Computed values

Q: What does LDA give for KIn2Ga2 [#139]?
A: The D(E) averaged from about 0.4 eV below to about 0.4 eV above E_F is 0.305 states/eV per atom.

Task: estimate the PET-OMat-S (machine-learned potential) result for Cu substituting for Mg in Cs2Mg2Br3I3 [#187] (1 in 6).
Answer: substitution energy E_sub 3.35 eV

Task: estimate the r2SCAN result for ScInO3 [#155].
Answer: electron effective mass m* 0.37 mₑ

Q: What does HSE06@PBE give for the (010) surface of SrSiN2 [P21/c] (10.9 Å film)?
A: The electron affinity χ is 1.26 eV.

Q: What does PBE give for the (010) surface of HfZrO4 [Cmmm] (13.8 Å film)?
A: The specific surface energy is 0.85 J m-2.

Q: What does TPSS give for Pd4Ni2Sn2Ge [#6] (remark: doubtful: it includes the strain energy of another functional's geometry)?
A: The formation energy from the elements is -0.41 eV per atom.

Q: What does GLLB-SC give for Zn2SnSiN4 [#7] (remark: doubtful)?
A: The harmonic mean of the directional hole effective masses is 1.032 mₑ.

Task: estimate the PBE0@PBE result for the (001) rock-salt silver chloride surface (11.1 Å film).
Answer: electron affinity χ 3.78 eV
When AgCl (Fm-3m) is measured, the electron affinity is 3 eV.

Task: estimate the LDA result for a two-dimensional (2D) nanosheet of 3R-tungsten disulfide (5 layers) (remark: doubtful).
Answer: ionization energy 5.05 eV
As measured, WS2 (R3m) has an ionisation energy of 5.74 eV (film, 1 layer).

Q: What does SevenNet-l3i5+D3(BJ) (machine-learned potential) give for Sr2HfZrO6 [I4/m]?
A: The formation energy from the elements is -3.40 eV per atom.

Task: estimate the PET-OMat-S (machine-learned potential) result for Ni3In2Bi2 [#12] (remark: without LO-TO splitting).
Answer: highest Γ-point phonon frequency 187 cm⁻¹

Task: estimate the PBEsol result for MnSbSe2I [#12].
Answer: formation energy from the elements -0.37 eV per atom

Task: estimate the PBEsol result for a (11-20) surface slab of ordered Ga0.5Al0.5As (about 8 Å thick ({110} on the underlying cubic axes), with P for the outermost As).
Answer: mean NN distance 2.375 Å, thickness between the outermost atoms 6.229 Å and minimum distance d_min from a substitution site to any atom in the rest of the slab 2.353 Å

Q: What does LDA give for ordered W0.5Mo0.5Si2 [#67]?
A: The D(E) averaged from about 0.4 eV below to about 0.4 eV above E_F is 0.121 states/eV per atom.

Q: What does PBEsol give for a neutral Cu vacancy in pyrite-type copper diselenide (24-atom cell)?
A: The mean radial shift ⟨Δr⟩ of the defect's first neighbours (negative if inward) is 0.021 Å and the largest displacement magnitude among host-lattice atoms is 0.054 Å.

Task: estimate the PBE+D3(BJ) result for the (110) RbKBrI surface [#123] (3.5 Å film).
Answer: calculated E_g (direct) 4.027 eV

Task: estimate the PBE+D3(BJ) result for Sn2PtS2Se4 [Cm].
Answer: average volume per atom 22.9 Å^3/atom

Q: What does PET-OMat-S (machine-learned potential) give for a neutral native O interstitial in alpha-gallium oxide (40-atom cell, Ga-rich)?
A: The energy of formation is 5.92 eV.

Task: estimate the BLYP result for a neutral Ti vacancy in ZrTi2N3 [I4/mmm] (30-atom cell, from the pure elements) (remark: doubtful: it includes the strain energy of another functional's geometry).
Answer: energy of formation 1.83 eV

Q: What does optB88-vdW give for a neutral Te vacancy (site 2 of 4) in ordered W0.5Mo0.5Te2 [#11] (24-atom cell)?
A: The D(E) averaged from about 0.4 eV below to about 0.4 eV above E_F is 0.388 states/eV per atom.

Task: estimate the r2SCAN result for Sn substituting for Ti in TiZrCN [R3m] (14.3% Sn).
Answer: D(E) averaged from about 0.4 eV below to about 0.4 eV above E_F 0.286 states/eV per atom

Task: estimate the EAM (force field) result for the (110) surface of Co (cobalt) [#225] (15.0 Å film).
Answer: specific surface energy 2.60 J m-2
In experiments on Co (Fm-3m), the mean surface energy is 2.282 J/m² (high temperature, near melting point).

Task: estimate the r²SCAN+rVV10 result for TaW3Se4Te4 [P3m1].
Answer: D(E) averaged from about 0.4 eV below to about 0.4 eV above E_F 0.208 states/eV per atom

Task: estimate the PET-OMat-S (machine-learned potential) result for HfSSe [#11] (remark: doubtful: it includes the strain energy of another functional's geometry).
Answer: formation energy from the elements -1.46 eV per atom

Task: estimate the WC result for Si2GeO6 [#21] (remark: doubtful: it includes the strain energy of another functional's geometry).
Answer: mixing energy relative to SiO2 and GeO2 in the P6222 structure 4.249 meV/atom

Task: estimate the AM05 result for the (001) C49 zirconium disilicide surface (7.4 Å film).
Answer: E_vac − E_F 4.07 eV
In the lab, ZrSi2 (Cmcm) shows a work function of 3.9 eV (approximate mid-value of reported values).

Task: estimate the PBE+D3(BJ) result for a neutral Te antisite on the Bi site (site 1 of 2) in Bi2InSbTe6 [#8] (30-atom cell).
Answer: D(E) averaged from about 0.4 eV below to about 0.4 eV above E_F 0.243 states/eV per atom

Task: estimate the PBE result for a neutral Hf vacancy (8-fold site) in Hf3TiO8 [I-42m] (24-atom cell, from the pure elements).
Answer: energy of formation 15.99 eV

Q: What does r2SCAN give for the (001) W2Ag surface [#69] (20.8 Å film)?
A: The E_vac − E_F is 5.83 eV.

Task: estimate the PBE result for HfPtBi [#107].
Answer: lattice parameter a 3.415 Å, c-axis lattice parameter 11.73 Å, crystal density 14.15 g/cc, mean NN distance 2.922 Å and shortest interatomic distance 2.733 Å

Task: estimate the PBEsol result for the (100) InGa2PSb2 surface [#119] (6.4 Å film) (remark: doubtful).
Answer: E_vac − E_F 4.68 eV

Task: estimate the PBEsol result for the (11-20) surface of CaPbS2 [R-3m] (4.1 Å film).
Answer: electron affinity χ 2.39 eV